Simulation summary

Formula; Symmetry; System; measured; Functional; Remark; Highest zone-center phonon [cm-1]
Cd4Hg2S4TeSe; P1; (001)-plane biaxial strain: +4.5%, cell clamped out of plane; -; DFT-r2SCAN; without LO-TO splitting; 251
Ca2As2O7; P-1; -; -; DFT-PBEsol; without LO-TO splitting; 866
ordered CdS0.25Te0.75; R3m; -; -; Stillinger-Weber (force field); without LO-TO splitting; 333
Pb2Hg3Te5; I-4m2; keeping the Cd2Hg3Te5 lattice; -; DFT-PBEsol; without LO-TO splitting; 167
ordered InAs0.25P0.25Sb0.5; Cm; under +1.2% shear between [010] and [100]; -; DFT-r2SCAN; without LO-TO splitting; 301
TaPt8; I4/mmm; ε_[100] = -1.6%, uniaxial; -; PET-OMat-S (machine-learned potential); without LO-TO splitting; 176
Ge3Si6C; Cm; -3% uniaxial strain along [001]; -; MACE-MPA-0 (machine-learned potential); without LO-TO splitting; 499
MoPt; Pmma; +1% uniaxial strain along [001]; -; DFT-r2SCAN; without LO-TO splitting; 217
2H-NbS2; -; under +6.75% shear between [1-100] and [0001]; unstrained NbS2 (3-layer polytype, R3m): highest zone-centre phonon 450 cm⁻¹ (Raman spectroscopy); HSE06+D3(BJ); without LO-TO splitting; 444
TiFeB2; Amm2; -; -; DFT-PBEsol; without LO-TO splitting; 835
CsMgAgTe2; I-4m2; -; -; DFT-r2SCAN; without LO-TO splitting; 249
BaSrBiSbO6; Cm; -; -; r2SCAN+D3(BJ)-ATM; without LO-TO splitting; 685
CsAgO2; C2/c; -; -; DFT-PBEsol; without LO-TO splitting; 586
Zn2SiO4; I-42m; -; -; vdW-DF; without LO-TO splitting; 844
LiBTiO4; I-4; -; -; PET-OMat-S (machine-learned potential); without LO-TO splitting; 883
CuS; P63mc; -; CuS (P63/mmc): highest zone-centre phonon 475 cm⁻¹ (film, Raman spectroscopy); DFT-r2SCAN; without LO-TO splitting; 328
Cd3Be3S5Te; P3m1; -; -; DFT-PBEsol; without LO-TO splitting; 630
akimotoite (MgSiO3); -; -; highest zone-centre phonon 802 cm⁻¹ (powder, 293 K, Raman spectroscopy); DFT-HSE06; without LO-TO splitting; 804
ordered In0.4Ga0.4Al0.2P; R3m; -; -; DFT-r2SCAN; without LO-TO splitting; 446
WPtAg; P4/nmm; -1.2% biaxial strain in the (001) plane; -; DFT-r2SCAN; without LO-TO splitting; 219
Cu3Ga3SiSe8; P-4; -; -; PET-OMAD-S (machine-learned potential); without LO-TO splitting; 409
InCuSb2; Cmmm; -; -; DFT-PBEsol; without LO-TO splitting; 221
Ta2Li; P21/m; at 20 GPa; -; CHGNet 0.3.0 (machine-learned potential); without LO-TO splitting; 427
ordered Mg0.75Cd0.25O; P-6m2; -; -; DFT-PBEsol; without LO-TO splitting; 576